Calculated properties

LN-type zinc metatitanate by HSE06 -> cell volume per atom 10.2 A^3/atom
Rb2S5 in P212121 by r²SCAN+rVV10 -> cell volume per atom 27.8 A^3/atom; vs experiment: volume 28.90 Å³/atom (diffraction)
Sc₅SbSe₄ in #71 by PBEsol -> cell volume per atom 20.6 A^3/atom
CrAl₂Li₂SbO₈ in #8 by r²SCAN+U -> cell volume per atom 9.6 A^3/atom
CdPdLa in #189 by r2SCAN -> cell volume per atom 23.9 A^3/atom
(CH₃NH₃)₂HgBr₄ in #64 by HSE06+D3 -> cell volume per atom 14.6 A^3/atom
hexafluoroethane (C₂F₆) in #12 by rev-vdW-DF2 -> cell volume per atom 12.7 A^3/atom
chalcopyrite copper gallium telluride by r2SCAN -> cell volume per atom 27.3 A^3/atom
monoclinic indium niobate by HSE06+D3 -> cell volume per atom 11.8 A^3/atom; vs experiment: volume 11.96 Å³/atom (diffraction)
Th3C2O in Immm by r2SCAN -> cell volume per atom 18.4 A^3/atom
Mo2TeSe3 in P3m1 by vdW-DF-cx -> cell volume per atom 21.1 A^3/atom
Y₂Sr₂O₅ in #64 by HSE06 -> cell volume per atom 14.1 A^3/atom
La6MoO12 in R-3 by r²SCAN+rVV10 -> cell volume per atom 15.8 A^3/atom
BaPd2SnAs in I4/mmm by r2SCAN -> cell volume per atom 22.6 A^3/atom
SnBa₃O₅ in #140 by r2SCAN -> cell volume per atom 18.5 A^3/atom
LaAu2 in P6/mmm, no spin by r2SCAN -> cell volume per atom 24.3 A^3/atom